Calculated properties

G0W0 and the Wannier-Mott model, for the lowest exciton, which may be dark or indirect run on monoclinic NaBa2Cu3S5 (C2/m), on the r2SCAN structure (remark: estimated for the indirect exciton, with the direct one at 2.30 eV, and with the binding by the Wannier–Mott model) finished: computed optical bandgap (Eg^opt) = 1.82 eV
G0W0 and the Bethe-Salpeter equation, for the lowest exciton, which may be dark or indirect run on orthorhombic silver(I) tungstate (Ag2WO4) (Pnn2), on the r2SCAN structure finished: computed optical bandgap (Eg^opt) = 2.86 eV [experiment: optical gap 3.22 eV (at an unstated temperature, on a commercial sample)]